Computed values

- germanium carbide in R-3m, rhombohedral, uniaxially strained by +1.2% along [0001]: RPBE calculated band gap Eg 0.52 eV
- MgZn2O3 in I-4m2, +2% biaxial strain in the (100) plane, other dimensions held: PBEsol calculated band gap Eg 1.25 eV [experiment: MgZn2O3 (alloy, P63mc): band gap 3.99 eV (film, optical transmission)]
- lithium fluoride: HSE06@PBE calculated band gap Eg 11.42 eV [experiment: band gap 13.7 eV (single crystal, optical absorption)]
- BInN2 in I-42d, tetragonal: GW (G₀W₀@PBE) calculated band gap Eg 2.86 eV
- Ru2TiAl in P4/mmm, tetragonal: RPBE calculated band gap Eg 0.00 eV
- rock-salt CaS in Fm-3m, +2% uniaxial strain along [001]: PBEsol calculated band gap Eg 2.19 eV [experiment: unstrained CaS (Fm-3m): band gap 4.4 eV (indirect)]
- zinc selenide: HSE06@PBE calculated band gap Eg 2.35 eV [experiment: band gap 2.7 eV (p-type)]
- wurtzite AlN in P63mc, +2% biaxial strain in the (0001) plane, other dimensions held: LDA calculated band gap Eg 3.70 eV [experiment: unstrained AlN (wurtzite, P63mc): band gap 6.2 eV (300 K, direct)]